DFT results

Formula	Space group	Functional	PBEsol volume at 300 K including vibrational effects [Å3/atom]	lab value
ThB$_{2}$	P6/mmm	PBEsol, at 300 K with vibrations	13.31	-
PbTl$_{3}$	Pm$\bar{3}$m	PBEsol, at 300 K with vibrations	29.50	-
NbSrO$_{3}$	I4/mcm	PBEsol, at 300 K with vibrations	13.05	NbSrO3 (Pnma): volume = 13.07 Å³/atom (diffraction)
delta-YH$_{2}$	-	PBEsol, at 300 K with vibrations	11.74	volume = 12.02 Å³/atom (diffraction)
NbB	Fm-3m	PBEsol, at 300 K with vibrations	12.07	NbB (Cmcm): volume = 11.39 Å³/atom (diffraction)
RhMgB$_{4}$	Cmmm	PBEsol, at 300 K with vibrations	9.42	-
Rh$_{2}$Te$_{3}$	R$\bar{3}$	PBEsol, at 300 K with vibrations	22.53	-
V$_{5}$P$_{3}$	P6$_{3}$/mcm	PBEsol, at 300 K with vibrations	12.24	-